{"compound": "Li5Ni9As7", "space_group": "P-6", "method": "DFT-PBE", "V/N [Å^3/atom]": 14}
{"compound": "H4AsF", "space_group": "P63mc", "method": "DFT-PBE", "mean electronic dielectric constant ε∞": 1.644, "n∞ (orientational average)": 1.282, "Δn (ne − no)": 0.084}
{"compound": "SnGeC2", "space_group": "Cm", "method": "optB88-vdW", "computed min. direct gap [eV]": 1.878}
{"compound": "RuCo2Si6", "space_group": "P-3m1", "system": "+3% uniaxial strain along [0001], other dimensions held", "method": "MACE-MPA-0 (machine-learned potential)", "strain-induced change in total energy [meV atom⁻¹]": 9.005, "uniaxial stress σ (positive in tension) [GPa]": 6.901}
{"compound": "Ag5InPO6", "space_group": "P312", "system": "on the lattice of Ag5InAsO6", "method": "DFT-PBEsol", "average nearest-neighbor distance [angstrom]": 2.013, "average of the 6 shortest interatomic distances from the P site [angstrom]": 1.775}
{"compound": "L12 NbRu3", "system": "-2.4% biaxial strain in the (001) plane, other dimensions held", "method": "PBE+D3(BJ)", "density of states within about 0.2 eV of the Fermi energy [states/eV per atom]": 1.028, "⟨vF⟩ [10⁵ m/s]": 5.182, "strain-induced change in total energy [meV atom⁻¹]": 34.95, "mean in-plane stress (negative in compression) [GPa]": -17.34}
{"compound": "Hg2STe", "space_group": "P-4m2", "system": "+0.5% uniaxial strain along [001]", "method": "DFT (LDA)", "V/N [Å^3/atom]": 29}
{"compound": "ZrHf3O8", "space_group": "P-4m2", "system": "on the lattice of ZrTi3O8", "method": "optB88-vdW", "CBM effective mass [m_0]": 0.57}
{"compound": "Al4P2AsSb", "space_group": "Cm", "system": "+3% uniaxial strain along [010], other dimensions held", "method": "DFT-PBE", "remark": "doubtful", "CBM effective mass [m_0]": 0.36}
{"compound": "hcp Zn", "space_group": "P63/mmc", "method": "DFT-r2SCAN", "V/N [Å^3/atom]": 14, "experimental value": "volume 15.21 Å³/atom (diffraction)"}
{"compound": "Ga4AlAs4Sb", "space_group": "Imm2", "system": "-2.4% uniaxial strain along [001]", "method": "DFT-PBE", "V/N [Å^3/atom]": 25}
{"compound": "Ge3Si3N8", "space_group": "Imm2", "system": "+0.75% uniaxial strain along [100]", "method": "DFT-PBE", "CBM effective mass [m_0]": 0.38}
{"compound": "MgCd3S4", "space_group": "P3m1", "method": "MACE-MPA-0 (machine-learned potential)", "K0 [GPa]": 51}
{"compound": "Zr2WVN4", "space_group": "Cm", "method": "DFT-r2SCAN", "average of the 6 shortest interatomic distances from the V site [angstrom]": 2.179}
{"compound": "Li2AuAgSn2", "space_group": "P-6m2", "system": "-1% biaxial strain in the (0001) plane", "method": "PET-OMAD-S (machine-learned potential)", "V/N [Å^3/atom]": 19}
{"compound": "Ga3N2Bi", "space_group": "I-4m2", "method": "DFT-PBE", "mass density [g/cm³]": 7.018, "average nearest-neighbor distance [angstrom]": 2.183, "unit-cell edge length a [angstrom]": 3.232, "length of lattice vector c [angstrom]": 20.22, "average of the 4 shortest interatomic distances from the N site [angstrom]": 1.986}
{"compound": "ZrTi2N3", "space_group": "I4/mmm", "system": "-3% uniaxial strain along [100]", "method": "MACE-MPA-0 (machine-learned potential)", "V/N [Å^3/atom]": 11}
{"compound": "In3GaSe4", "space_group": "I-42m", "system": "-0.75% uniaxial strain along [001]", "method": "DFT-PBEsol", "V/N [Å^3/atom]": 25}
{"compound": "LiZn3B", "space_group": "P6/mmm", "system": "at 3 GPa", "method": "DFT-PBEsol", "remark": "doubtful", "density of states within about 0.2 eV of the Fermi energy [states/eV per atom]": 0.241}
{"compound": "alpha-CuInSe2", "system": "+1.6% biaxial strain in the (100) plane", "method": "PET-OMat-S (machine-learned potential)", "V/N [Å^3/atom]": 26, "experimental value": "unstrained CuInSe2 (I-42d): volume 24.24 Å³/atom (diffraction)"}
{"compound": "cristobalite-type GeO2", "space_group": "P41212", "method": "DFT-HSE06", "computed band-gap energy [eV]": 5.1, "experimental value": "GeO2 (rutile, P42/mnm): band gap 4.68 eV (10 K, optical absorption)"}
{"compound": "Li4AgCl5", "space_group": "R-3m", "system": "+2% uniaxial strain along [11-20]", "method": "DFT-PBE", "remark": "doubtful", "hole effective mass (harmonic mean over directions) [m_0]": 2.829}
{"compound": "MoFeCuZn", "space_group": "P4mm", "method": "DFT-PBE", "density of states within about 0.2 eV of the Fermi energy [states/eV per atom]": 0.606, "⟨vF⟩ [10⁵ m/s]": 3.488, "spin polarization near the Fermi level [%]": -36.00, "largest local spin magnetic moment μ_spin [μB]": 2.460}
{"compound": "NiPtAg6Cu8", "space_group": "Pm", "system": "-2.4% biaxial strain in the (010) plane", "method": "PET-OMAD-S (machine-learned potential)", "V/N [Å^3/atom]": 13}
{"compound": "MgZnO2", "space_group": "P4/mmm", "system": "+1.5% biaxial strain in the (001) plane, other dimensions held", "method": "PET-OMAD-S (machine-learned potential)", "strain-induced change in total energy [meV atom⁻¹]": 4.721, "mean in-plane stress (negative in compression) [GPa]": 4.971}
{"compound": "BaPbHf2O6", "space_group": "P4/mmm", "system": "at 10 GPa", "method": "DFT-r2SCAN", "V/N [Å^3/atom]": 14}
{"compound": "Ag12Sn3Sb", "space_group": "Pmm2", "system": "+1.5% uniaxial strain along [100]", "method": "DFT-PBEsol", "density of states within about 0.4 eV of the Fermi energy [states/eV per atom]": 0.258, "strain-induced change in total energy [meV atom⁻¹]": 1.085, "uniaxial stress σ (positive in tension) [GPa]": 1.207}
{"compound": "rocksalt AlN", "system": "-4.5% biaxial strain in the (110) plane, other dimensions held", "method": "DFT-r2SCAN", "computed min. direct gap [eV]": 7.395, "experimental value": "AlN (F-43m): smallest direct gap 5.93 eV (film, spectroscopic ellipsometry)"}
{"compound": "PTeBiSe2", "system": "sheet", "method": "DFT-PBE", "computed band-gap energy [eV]": 0.2}
{"compound": "InGa7P5As3", "space_group": "Cm", "method": "HSE06@PBE", "remark": "doubtful: the k-mesh, or the interpolation on it, may be too coarse", "computed min. direct gap [eV]": 1.570}
{"compound": "Ge3SnO4", "system": "sheet", "method": "DFT-HSE06", "remark": "doubtful", "ionization potential (IP) [eV]": 6.1}
{"compound": "TiO2", "space_group": "P6222", "method": "revPBE", "CBM effective mass [m_0]": 1.20, "experimental value": "TiO2 (anatase, I41/amd): electron mass 1 m_e (approximate)"}